Formula & Space group & System & lab value & Functional & Result \\
\hline
Zr2CN & R-3m & - & - & PET-OMAD-S (machine-learned potential) & mean atomic volume 12.2 Å³/atom \\
ZrScInC & P-6m2 & under biaxial strain of -2% in the (10-10) plane & - & r2SCAN meta-GGA & density of electronic states g(E) within roughly 0.2 eV on either side of the Fermi level 0.535 states/eV per atom; strain energy E_s 11.72 meV atom⁻¹; average in-plane normal stress (+ tensile, − compressive) -5.145 GPa \\
ZrTa2C3 & P2_1/m & uniaxially strained by +1% along [001] & - & SevenNet-0 (machine-learned potential) & strain energy E_s 0.941 meV atom⁻¹; uniaxial stress (+ tensile, − compressive) 2.552 GPa \\
CuInBr2I2 & P2/m & - & - & MACE-MPA-0+D3(BJ) (machine-learned potential) & lowest zone-center optical phonon frequency (negative if imaginary) -47.34 1/cm \\
Li2CoMn3O8 & R-3m & - & - & DFT-LDA & maximum local spin moment 2.486 μB \\
Nb3Sb & Pm-3n & under biaxial strain of +1% in the (111) plane & - & r2SCAN+rVV10 & density of electronic states g(E) within roughly 0.2 eV on either side of the Fermi level 0.520 states/eV per atom \\
Ba2ZrTiO6 & Pmm2 & at 9 GPa & Ba2ZrTiO6 (alloy, Pm-3m) at ambient pressure: band gap 3.3 eV (diffuse reflectance) & GLLB-SC & calculated E_gap 4.48 eV \\
tungsten tetraboride (WB4) & Immm & under biaxial strain of -0.75% in the (001) plane & - & GGA-PBEsol & lowest zone-center optical phonon frequency (negative if imaginary) 329.0 1/cm \\